C$_{4}$NbV$_{3}$ (space group Pmm2, no. 25) was studied in PET-OMat-S (machine-learned potential) (remark: without LO-TO splitting), where its top optical phonon equals 673 cm⁻¹.
FeNiPt (space group I4mm, no. 107) (biaxial ε$_{∥}$ = +2.4%, (110) plane) was studied in HSE06 (remark: doubtful: it relaxed to a cell whose proportions differ from the given one's by over 8%; without LO-TO splitting), where its top optical phonon equals 254 cm⁻¹.
Within MACE-MPA-0 (machine-learned potential), CuMoZr$_{2}$ (space group P4/mmm, no. 123) (lattice parameters set to Zr$_{2}$MoAu values) (remark: without LO-TO splitting) is found to have a top optical phonon of 161 cm⁻¹.
Within r2SCAN, AuBaO$_{2}$ (space group P6$_{3}$/mmc, no. 194) (shear strain of +3.38% between the [0001] and [11$\bar{2}$0] directions) (remark: without LO-TO splitting) is found to have a top optical phonon of 695 cm⁻¹.
Within r2SCAN, Ca2MgN2 (space group C2/m) (-1% biaxial strain in the (001) plane) (remark: without LO-TO splitting) is found to have a top optical phonon of 574 cm⁻¹.
In the lab, HgZnC4N4S4 (I-4) shows a highest zone-centre phonon of 2158 cm⁻¹ (powder, FTIR absorption). Within PBEsol, HgZnC4N4S4 (space group I-4) (remark: without LO-TO splitting) is found to have a top optical phonon of 2178 cm⁻¹.
AlAuHf (space group P$\bar{6}$m2, no. 187) was studied in HSE06 (remark: without LO-TO splitting), where its top optical phonon equals 336 cm⁻¹.
Within PBEsol, Ag$_{2}$PSr (space group I$\bar{4}$m2, no. 119) (remark: without LO-TO splitting) is found to have a top optical phonon of 313 cm⁻¹.
InAl2GaAs2Sb2 (space group Pm) was studied in PET-OMAD-S (machine-learned potential) (remark: without LO-TO splitting), where its top optical phonon equals 343 cm⁻¹.
As measured, CaSi (Cmcm) has a highest zone-centre phonon of 355.9 cm⁻¹ (film, micro-Raman at room temperature). CrB-type CaSi was studied in PBEsol (remark: without LO-TO splitting), where its top optical phonon equals 382 cm⁻¹.
In experiments on Si2W (I4/mmm), the highest zone-centre phonon is 450 cm⁻¹ (film, Raman scattering). hexagonal Si$_{2}$W (-1% [1$\bar{1}$00] uniaxial strain) was studied in PBEsol (remark: without LO-TO splitting), where its top optical phonon equals 424 cm⁻¹.
Within PET-MAD-S 1.6 (machine-learned potential), Be$_{4}$S$_{2}$Se$_{3}$Zn (space group Imm2, no. 44) (remark: without LO-TO splitting) is found to have a top optical phonon of 607 cm⁻¹.